DFT results

Crystal & Space group & System & Method & Remark & Result & expt. \\
\hline
SnGeSSe & #10 & - & r2SCAN & - & E$_{form}$ -0.25 eV per atom & - \\
HfRhGa & #189 & - & optB88-vdW & doubtful & near-Fermi-level density of states (DOS, window half-width ≈ 0.2 eV) 0.612 states/eV per atom & - \\
V$_{7}$Ru & #139 & uniaxial strain ε = -1.5% along [001] & PET-OMat-S (machine-learned potential) & - & strain energy 2.156 meV/atom; axial stress under uniaxial loading (tensile positive) -3.443 GPa & - \\
NiAs-type scandium monotelluride & #194 & biaxially strained by -1.5% in the (10-10) plane, cell otherwise fixed & r2SCAN & - & near-Fermi-level density of states (DOS, window half-width ≈ 0.2 eV) 0.748 states/eV per atom; strain energy 6.398 meV/atom; ⟨σ$_{∥}$⟩ (tension positive) -2.644 GPa & - \\
cubic double perovskite barium yttrium niobate & - & - & PBEsol & - & theoretical bandgap 3.04 eV & band gap 3.8 eV (powder, diffuse reflectance) \\
BiAsSb$_{2}$S$_{3}$Te$_{3}$ & #6 & - & r2SCAN+D3(BJ) & - & ⟨d⟩ from the As site to its 6 NNs 2.790 Å & - \\
Au$_{4}$AgSb & #65 & - & PET-MAD-S 1.6 (machine-learned potential) & - & E$_{form}$ 0.06 eV per atom & - \\
Y$_{2}$ScNbO$_{7}$ & #63 & - & r2SCAN & - & directionally averaged hole effective mass (harmonic mean) 2.577 m0 & - \\
C$_{24}$H$_{15}$F$_{6}$O$_{8}$BiS$_{8}$ & #2 & - & LDA & - & theoretical direct gap E$_{g}$,dir 0.454 eV & - \\
Co$_{4}$Al$_{3}$Si & #146 & +1.8% shear, axes [1-100] and [0001] & r2SCAN & - & near-Fermi-level density of states (DOS, window half-width ≈ 0.2 eV) 0.756 states/eV per atom; strain energy 1.240 meV/atom; shear component of the stress tensor 1.912 GPa & - \\
full-Heusler Co$_{2}$FeAl & - & (110) biaxial strain, ε = +2.4% & TM & - & theoretical bandgap 0.00 eV & - \\
La$_{3}$Zn$_{2}$Cd$_{4}$ & #12 & - & SevenNet-0 (machine-learned potential) & without LO-TO splitting & ω$_{max}$(Γ) 120 1/cm & - \\